RbInP (rubidium indium phosphide) in C2/m, monoclinic, neutral F interstitial, simulation box of 36 atoms by DFT-PBEsol → calculated largest energy gap near the Fermi level 0.644 eV, calculated HOMO-LUMO energy gap ΔEHL 0.000 eV
SnPt2S2Se4 in C2/m, Cl substituting for Se (next to 3 Pt), 1 in 12 by DFT-HSE06 → calculated largest energy gap near the Fermi level 0.887 eV, calculated HOMO-LUMO energy gap ΔEHL 0.000 eV
WO3 (tungsten trioxide) in P-421m, tetragonal by vdW-DF-cx → calculated largest energy gap near the Fermi level 1.192 eV, calculated HOMO-LUMO energy gap ΔEHL 1.192 eV [measured: WO3 (P21/c): band gap = 2.8 eV (n-type)]
ordered Cs0.5Rb0.5MgBi in P4mm, tetragonal by HISS → calculated largest energy gap near the Fermi level 1.156 eV, calculated HOMO-LUMO energy gap ΔEHL 1.156 eV
Bi2Se3O10 in C2/c, monoclinic, P substitutional on Bi, 1 of 4 replaced by DFT-PBEsol → calculated largest energy gap near the Fermi level 2.901 eV, calculated HOMO-LUMO energy gap ΔEHL 2.901 eV
ordered Zr0.75Ti0.25O2 in P-43m, cubic, Nb substitutional on Ti, 1 of 4 replaced by DFT-HSE06 → calculated largest energy gap near the Fermi level 3.796 eV, calculated HOMO-LUMO energy gap ΔEHL 1.042 eV, M_tot per cell 1 μB, largest single-site spin moment (m_max) 0.775 μB
ZnTe in F-43m, V substituting for Zn, 25% V by DFT-PBEsol (remark: doubtful) → calculated largest energy gap near the Fermi level 0.391 eV [measured: undoped ZnTe (F-43m): band gap = 2.39 eV (2 K)]
CsVCl6 (cesium vanadium chloride) in F-43m, cubic, Mo substitutional on vanadium, 1 of 4 replaced by r2SCAN+SOC → calculated largest energy gap near the Fermi level 0.959 eV, calculated HOMO-LUMO energy gap ΔEHL 0.000 eV
wolframite InTaO4 in P2/c, Lu substituting for Ta, 1 in 4 by SCAN+rVV10 → calculated largest energy gap near the Fermi level 3.345 eV, calculated HOMO-LUMO energy gap ΔEHL 0.401 eV
orthorhombic calcium metagermanate perovskite by DFT-HSE06 → calculated largest energy gap near the Fermi level 3.888 eV, calculated HOMO-LUMO energy gap ΔEHL 3.888 eV
21R-silicon carbide, Bi substitutional on Si (site 2 of 7), 4.76% Bi doping by DFT-r2SCAN (remark: doubtful) → calculated largest energy gap near the Fermi level 1.764 eV [measured: undoped SiC (21R, R3m): band gap = 2.85 eV (indirect, exciton energy gap (exciton binding energy not added), low temperature, optical absorption and luminescence)]
Rb2ThCl2I4 in C2/m, monoclinic, neutral I antisite on the Cl site, simulation box of 36 atoms by DD-PBE0 → calculated largest energy gap near the Fermi level 5.346 eV, calculated HOMO-LUMO energy gap ΔEHL 5.346 eV
Rb2MoO2S2 in C2/c, monoclinic by DFT-HSE06 → calculated largest energy gap near the Fermi level 3.236 eV, calculated HOMO-LUMO energy gap ΔEHL 3.236 eV
Na3InCl6 (sodium indium chloride) in R3, rhombohedral by DSH → calculated largest energy gap near the Fermi level 7.124 eV, calculated HOMO-LUMO energy gap ΔEHL 7.124 eV
Ga2SSeTe in Cm, monoclinic, Bi substitutional on Se, 1 of 6 replaced by r2SCAN+D3(BJ)-ATM+SOC → calculated largest energy gap near the Fermi level 0.699 eV, calculated HOMO-LUMO energy gap ΔEHL 0.000 eV
InGaAlP3 in Cc, neutral P-on-Al antisite, 36-atom cell by DFT-PBEsol → calculated largest energy gap near the Fermi level 0.639 eV, calculated HOMO-LUMO energy gap ΔEHL 0.276 eV
MgCd5S2Te4 in Cm, neutral S vacancy (next to 2 Cd and 2 Mg), 24-atom cell by r2SCAN0 → calculated largest energy gap near the Fermi level 2.422 eV, calculated HOMO-LUMO energy gap ΔEHL 2.422 eV
Sc2InN3 in Pmmm, neutral N vacancy (site 4 of 4), 48-atom cell by DFT-PBEsol → calculated largest energy gap near the Fermi level 0.485 eV, calculated HOMO-LUMO energy gap ΔEHL 0.000 eV
ZnGaAlS4 (zinc gallium aluminum sulfide) in I-4, tetragonal, Cu substitutional on Zn, 1 of 5 replaced by HISS → calculated largest energy gap near the Fermi level 2.659 eV, calculated HOMO-LUMO energy gap ΔEHL 1.711 eV, M_tot per cell 1 μB, largest single-site spin moment (m_max) 0.580 μB
NiBiF5 in C2/c, Cl substituting for F (site 1 of 3), 1 in 20 by DD-r2SCANH (remark: not the ground state) → calculated largest energy gap near the Fermi level 6.438 eV, calculated HOMO-LUMO energy gap ΔEHL 6.438 eV, M_tot per cell 8 μB, largest single-site spin moment (m_max) 1.836 μB
stannite Cu2CdSiTe4 in I-42m by DD-RSH-CAM+SOC → calculated largest energy gap near the Fermi level 1.175 eV, calculated HOMO-LUMO energy gap ΔEHL 1.175 eV
Bi12O6GeS11 in Cmm2, orthorhombic by DFT-HSE06 → calculated largest energy gap near the Fermi level 0.667 eV
Pb3CdSSe3, neutral Se-on-S antisite in a sheet, 32-atom cell by DFT-HSE06 → calculated largest energy gap near the Fermi level 1.664 eV, calculated HOMO-LUMO energy gap ΔEHL 1.664 eV
Pb6S2SeTe3 in C2/m, monoclinic, neutral S-site vacancy, simulation box of 36 atoms by DFT-HSE06 → calculated largest energy gap near the Fermi level 0.326 eV, calculated HOMO-LUMO energy gap ΔEHL 0.288 eV
In7Te10 (indium telluride) in R32, rhombohedral by DFT-HSE06 → calculated largest energy gap near the Fermi level 1.768 eV, calculated HOMO-LUMO energy gap ΔEHL 1.768 eV
ordered Ge0.25Si0.75 in Pmm2, orthorhombic, As substitutional on Ge, 1 of 8 replaced by DFT-r2SCAN → calculated largest energy gap near the Fermi level 0.318 eV, calculated HOMO-LUMO energy gap ΔEHL 0.000 eV
MgBeSi2As4 in I-4, tetragonal, neutral Mg antisite on the Be site, simulation box of 64 atoms by DFT-r2SCAN → calculated largest energy gap near the Fermi level 1.484 eV, calculated HOMO-LUMO energy gap ΔEHL 1.484 eV
ordered In0.5Ga0.5Se0.75Te0.25 in Pm, monoclinic, neutral Se-site vacancy (site 2 of 6), simulation box of 32 atoms by HSE06+D3(BJ) → calculated largest energy gap near the Fermi level 0.786 eV, calculated HOMO-LUMO energy gap ΔEHL 0.786 eV
Ga2Al2BAs5 in R3m, rhombohedral by TM → calculated largest energy gap near the Fermi level 0.306 eV, calculated HOMO-LUMO energy gap ΔEHL 0.306 eV
Ca2CoSi2O7 in P-421m by DFT-HSE06 → calculated largest energy gap near the Fermi level 4.325 eV, calculated HOMO-LUMO energy gap ΔEHL 4.325 eV, largest single-site spin moment (m_max) 2.595 μB [measured: ordered moment = 3.1 μB (for Co, give or take 0.2, at 2 K, by neutron diffraction, on a single crystal)]
Zr2Sn3S5Se5 in P3m1, trigonal by DFT (LDA) → calculated largest energy gap near the Fermi level 0.328 eV, calculated HOMO-LUMO energy gap ΔEHL 0.328 eV
ordered MnClBr0.5I0.5 in Cm, monoclinic, neutral Cl-site vacancy (site 1 of 2), simulation box of 24 atoms by rVV10 (remark: doubtful: the cell, or its vacuum, may be too small for this result) → calculated largest energy gap near the Fermi level 0.944 eV, calculated HOMO-LUMO energy gap ΔEHL 0.052 eV